Simulation summary

According to DFT-r2SCAN, Zr$_{2}$Mg$_{6}$H (P3m1, no. 156) has a formation energy per atom of -0.06 eV atom⁻¹. At the DFT-r2SCAN level, La$_{2}$S$_{3}$ (Pnma, no. 62) shows a mean atomic volume of 25.3 Å^3/atom. When it is measured, the volume is 25.78 Å³/atom (diffraction). According to r2SCAN+rVV10, Al$_{2}$SeS$_{2}$ (R$\bar{3}$m, no. 166) has a calculated band-gap energy of 1.13 eV. At the r2SCAN+rVV10 level, LaNCl (C2/m, no. 12) shows a calculated minimum direct band gap of 1.33 eV. According to r2SCAN+rVV10, averaged at 300 K, InNaGeO$_{4}$ (Pnma, no. 62) has a mean hole effective mass m$_{h}$* of 3.81 m₀. According to r2SCAN+rVV10, BaLiAs (P$\bar{6}$m2, no. 187) has a density of 4.53 g/cc, a ΔE vs. competing phases of 44 meV per atom and an atomisation energy per atom of 3.45 eV atom⁻¹. At the VASP (PBE+U) level, C in 10 nm of Ga17In19N36 shows a defect energy level relative to the valence band maximum of 0.7935 eV, a log10 of the SRH recombination lifetime of -6.72 s and a log10 of the internal quantum efficiency (IQE) at 10 A/cm² of 1.77 %. According to DFT-PBE, MgBaGe (P4/nmm, no. 129) has a formation energy per atom of -0.55 eV atom⁻¹. According to r2SCAN+rVV10, Ba$_{4}$GeAs$_{4}$ (P$\bar{4}$3n, no. 218) has a calculated band-gap energy of 1.12 eV. At the r2SCAN+rVV10 level, KBICl$_{3}$ (Cm, no. 8) shows a density of 2.71 g/cc, a ΔE vs. competing phases of 20 meV per atom and an atomisation energy per atom of 3.44 eV atom⁻¹. According to r2SCAN+rVV10, the vacancy-ordered double perovskite K2TiCl6 (331) surface has a surface energy σ of 0.19 J/m^2. According to DFT-PBE, CsBa2Au3 (Cmcm) has a density of 7.47 g/cc, an atomisation energy per atom of 2.87 eV atom⁻¹ and a DOS at E$_{F}$ of 0.58 per eV per atom.